Pd$_{3}$YH (space group Pm$\bar{3}$m) by r2SCAN+rVV10 → net magnetic moment μ 0.00 μB/atom
Ge(111) surface with a mixed 1:1:1 As/CN/P termination by PBEsol → grafting energy (ΔE$_{graft}$) 0.313 eV per site
TiP-type ZrAs (space group P63/mmc) by r2SCAN → density 6.73 g/cm³, energy above the convex hull of competing phases -221 meV/atom, atomization energy per atom 5.61 eV per atom, density of states at the Fermi energy 0.34 per eV per atom
ZnBeS2 (space group Pna21) by r2SCAN+rVV10 → volume 16.7 Å³ per atom
α-MgCl$_{2}$ (space group R$\bar{3}$m) by r2SCAN → calculated direct band gap 6.47 eV [measured: band gap 9.2 eV]
AcDySi (space group Pnma) by r2SCAN → volume 29.6 Å³ per atom
MgSnI4 (space group C2/m), (100) surface by vdW-DF-cx → ionisation energy 5.58 eV
BePt$_{2}$B$_{2}$(101) surface (space group I4/mmm) by PBE → E$_{vac}$ − E$_{F}$ 4.71 eV
LiScF4 (space group I41/a) by r2SCAN → G 34 GPa, Young's modulus E 92 GPa
InLiSe$_{2}$ (space group R$\bar{3}$m) by r2SCAN+rVV10 → density 5.45 g/cm³, energy above the convex hull of competing phases 36 meV/atom, atomization energy per atom 3.41 eV per atom [measured: InLiSe2 (orthorhombic, Pna21): density 4.47 g/cm³]
BiBa$_{2}$Sb$_{2}$ (space group Immm) by PBE → density 6.44 g/cm³, energy above the convex hull of competing phases -13 meV/atom, atomization energy per atom 3.19 eV per atom, density of states at the Fermi energy 0.46 per eV per atom
MoNa$_{2}$O$_{4}$ (space group Cmcm) by r2SCAN → volume 14.9 Å³ per atom [measured: MoNa2O4 (Fd-3m): volume 13.50 Å³/atom (298 K, diffraction)]